Computed values

trigonal Ga6N5As [P31m, No. 157] was studied in GFN1-xTB (tight binding), where its volume equals 14.3 Å³ per atom.
Within r²SCAN, tetragonal Nb4Ta3Hf [P4/mmm, No. 123] is found to have a density of states within about 0.2 eV of the Fermi level of 1.493 states/eV per atom.
Within r²SCAN, orthorhombic Pt3Ag [Pmmm, No. 47] is found to have a bulk modulus of 217 GPa.
Within GGA-PBEsol, wurtzite gallium phosphide [P63mc, No. 186] (+1.5% biaxial strain in the (11-20) plane, other dimensions held) (remark: without LO-TO splitting) is found to have a top optical phonon of 350 cm⁻¹. Experiment gives unstrained GaP (zinc blende, F-43m) a highest zone-centre phonon of 367 cm⁻¹ (Raman spectroscopy).
Within DD-RSH-CAM, trigonal Ga5InAs6 [P31m, No. 157] (+3% uniaxial strain along [11-20], other dimensions held) is found to have a calculated band gap of 0.76 eV.
rhombohedral copper metasilicate (CuSiO3) [R-3, No. 148] was studied in PET-OMat-S (machine-learned potential), where its lowest optical phonon at the zone centre (negative if imaginary) equals 131.8 cm⁻¹.
Within r²SCAN, monoclinic BiSrS2Cl [C2/m, No. 12] is found to have a mean distance from the Sr site to its 6 nearest neighbours of 2.946 Å.
Within GGA-PBEsol, Rb2TlTaSe4 [I-42m] is found to have an energy of formation of -0.90 eV per atom.
orthorhombic GaSc2N3 [Immm, No. 71] (+1.2% biaxial strain in the (001) plane) was studied in r²SCAN, where its volume equals 11.1 Å³ per atom.
monoclinic ordered Cd0.5Zn0.5S [Cm, No. 8] was studied in GGA-PBEsol, where its static permittivity equals 9.6.
Within r²SCAN, tetragonal Ni4Cr [I4/m, No. 87] (on the lattice of MoNi4) is found to have a mean distance to the nearest neighbour of 2.494 Å and a mean distance from the Cr site to its 12 nearest neighbours of 2.513 Å.
Within GGA-PBEsol, trigonal titanium dioxide (TiO2) [P3221, No. 154] is found to have a volume of 19.7 Å³ per atom. Experiment gives TiO2 (P42/mnm) a volume of 10.41 Å³/atom (diffraction).